Task: estimate the r2SCAN result for BaTm₂NiO₅ (Pnma).
Answer: shear modulus 80 GPa and Young's modulus 203 GPa

Task: estimate the r2SCAN result for CuGaAl4Se8 (P-42m).
Answer: shear modulus 27 GPa and Young's modulus 67 GPa

Q: What does r²SCAN+U give for LiCaP (Pnma)?
A: The shear modulus is 40 GPa and the Young's modulus is 95 GPa.

Task: estimate the r2SCAN result for kappa-gallium(III) oxide.
Answer: shear modulus 77 GPa and Young's modulus 205 GPa
In the lab, Ga2O3 (C2/m) shows a shear modulus of 79.9 GPa (single crystal, resonant ultrasound spectroscopy). In the lab, Ga2O3 (Pna21) shows a Young's modulus of 256.1 GPa (film, (001) face, nanoindentation).